In the lab, unstrained Ni0.5Pt0.5 (alloy, Fm-3m) shows an ordered moment of 0.28 μB (for Ni, magnetic diffuse neutron scattering). At the optPBE-vdW level, PtNi [Pmmn] (+2% strain applied along the [001] axis) shows a density of states N(E) averaged over approximately EF ± 0.2 eV of 1.606 states/eV per atom, a mean Fermi speed of 2.393 10⁵ m/s, a spin polarization near the Fermi level of -61.20 %, a highest spin moment of any atom of 0.755 Bohr magnetons, a spin-orbit-induced magnetic anisotropy energy (positive for an easy axis) of 0.652 meV atom⁻¹ and an E_MCA/V (easy axis positive) of 7.598 MJ/m³.
At the DFT-LDA level, Co4Ga3Sn [P4/mmm] (+1.5% strain applied along the [100] axis) shows a density of states N(E) averaged over approximately EF ± 0.2 eV of 0.690 states/eV per atom.
At the r²SCAN+D3(BJ) level, γ-InSe [R3m] (-2% strain applied along the [1-100] axis) shows a volume of 29.3 Å³/atom.
According to r2SCAN meta-GGA, Ca8Pd5AuZn2 [Fmm2] (50% unlike-species pairs, Fmm2 ordering) has a volume of 24.3 Å³/atom.
When unstrained Ta2O5 (Amm2) is measured, the band gap is 4.0 eV (powder, diffuse reflectance). At the HSE06@PBE level, Ta2O5 [Pbam] (+2% uniaxial strain along [100]) shows a computed Eg (direct) of 4.837 eV.
According to r2SCAN meta-GGA, CuAgBiO3 [Pc] has a bulk modulus B of 81 GPa.
According to HSE06 hybrid DFT, In2TiF6 [P-3m1] (+1.6% strain applied along the [1-100] axis) has a mean transverse normal strain of -0.810 %.
At the MS1 level, ordered Sn0.5Si0.5As [I-42d] shows a volume of 24.0 Å³/atom.
According to r2SCAN meta-GGA, HfZrPt12In2 [I4/mmm] (+4.5% biaxial strain in the (110) plane) has a density of states N(E) averaged over approximately EF ± 0.4 eV of 0.447 states/eV per atom, a strain energy Es of 44.38 meV atom⁻¹ and a half-trace of the in-plane stress tensor (compression negative) of 9.125 GPa.
At the r2SCAN meta-GGA level, CH2ClI [Pna21] (-1% biaxial strain in the (001) plane) shows a conduction-band effective mass of 1.33 m₀.
According to DFT (PBEsol), In4BNP4 [R3m] has an enthalpy of formation of 0.09 eV/atom.
According to r²SCAN+D3(BJ), C8H7NO2 [P21] (remark: doubtful) has a hole conductivity effective mass (directional harmonic mean) of 2.240 m₀.